DFT (r2SCAN) predicts that CdH$_{6}$IrLi (F-43m, No. 216) has an enthalpy of formation of -0.3 eV per atom. In experiments on unstrained CaFeOS (polar hexagonal layered, CaZnOS type, P63mc), the band gap is 1.43 eV (powder, diffuse reflectance UV-visible spectroscopy). DFT (PBEsol) gives CaFeOS (P2$_{1}$, No. 4) ((100)-plane biaxial strain: +2.4%) (remark: doubtful: the gap is so narrow that the bands may be crossed or inverted) a calculated E$_{g}$ of 0.1 eV. DFT (PBEsol) predicts that CdSe$_{7}$Zn$_{6}$ (R3m, No. 160) has a V/N of 23 Å³ per atom. DFT-LDA predicts that Ag$_{3}$NaSe$_{4}$Ti (P-43m, No. 215) (remark: without LO-TO splitting) has a maximum zone-center phonon frequency (no LO-TO splitting) of 315 cm-1.